First-principles data

low quartz (silica), biaxially strained by +2% in the (0001) plane by PBEsol (remark: without LO-TO splitting) => highest optical phonon frequency at Γ 1147 1/cm; vs observed: unstrained SiO2 (P3221): highest zone-centre phonon = 1157 cm⁻¹ (1.5 K, infrared reflectivity fit)
LiInOTe (space group #25), biaxially strained by -0.8% in the (001) plane by LDA => distance from oxygen to the furthest atom in its first coordination sphere 2.111 Å
Ti₅CN₄ (space group #12) by MACE-MPA-0 (machine-learned potential) (remark: without LO-TO splitting) => highest optical phonon frequency at Γ 632 1/cm
half-Heusler TiPtGe (space group F-43m), +1.6% biaxial strain in the (001) plane by PET-MAD-S 1.6+D3(BJ) (machine-learned potential) => mean atomic volume 17.5 Å^3/atom
Ti₂VC₃ (space group #71), biaxially strained by +0.5% in the (100) plane by PET-OMAD-S (machine-learned potential) => mean atomic volume 9.5 Å^3/atom
half-Heusler NbFeBi by GW (G0W0 from LDA) => calculated band gap 0.29 eV
ordered Ga₀.₂Al₀.₈As (space group #160), uniaxial ε_[0001] = +2.4%, ε⊥ = 0 by mBJ => calculated smallest direct gap 1.971 eV
CSi₇ (space group #38), biaxially strained by +1.2% in the (100) plane by LAK => electronic density of states near the Fermi level (within about 0.2 eV) 0.031 states/eV per atom
PbHgSe₂ (space group #156) by r²SCAN => electron band mass 0.15 m_0
ordered Hg₀.₅Zn₀.₅Se (space group #156) by r²SCAN => bulk modulus B 55 GPa
CdHgZnSe₃ (space group #44) by MACE-MPA-0 (machine-learned potential) => min. optical phonon freq. at Γ (imag. as negative) 25.58 1/cm
InSe, sheet by PBE0@PBE => conduction band minimum below the vacuum level 3.99 eV